Computed values

Task: estimate the HISS result for a nanosheet of TiS3 [Cmcm] (3 layers).
Answer: calculated band gap 1.39 eV
In experiments on bulk TiS3 (P21/m), the band gap is 1.0 eV.

Task: estimate the DFT-HSE06 result for ordered Mg0.25Hg0.75Te [R3m].
Answer: calculated band gap 0.39 eV

Task: estimate the DFT (LDA) result for In4Ga3BSb8 [P3m1].
Answer: average volume per atom 29.4 Å³ per atom

Q: What does DFT (LDA) give for the (11-20) InGa2AlO6 surface [R-3] (5.2 Å film) (remark: doubtful: it includes the strain energy of another functional's geometry)?
A: The surface energy σ is 1.71 J m-2.

Task: estimate the DFT-HSE06 result for a substitutional zinc impurity at the magnesium site (ZnMg) in ordered Mg0.5Cd0.5S [P-4m2] (1 in 8).
Answer: substitution energy 1.27 eV

Task: estimate the DFT-PBEsol result for a substitutional boron impurity at the silicon site (BSi) in high-pressure clinoenstatite (MgSiO3) [C2/c] (1 in 8).
Answer: total magnetic moment per cell 1 μB and largest local magnetic moment (spin contribution) 0.441 μB

Task: estimate the r2SCAN+SOC result for Hf6AlInP2 [Amm2] (remark: doubtful: it includes the strain energy of another functional's geometry).
Answer: mixing enthalpy with respect to Cmcm Hf3AlP and Cmcm Hf3InP -4.253 meV atom⁻¹

Q: What does r2SCAN+D3(BJ)-ATM give for a substitutional sulfur impurity at the selenium site (S_{Se}) in 1T-VSe2 (1 in 18) (remark: doubtful: it includes the strain energy of another functional's geometry)?
A: The substitution energy is -0.49 eV.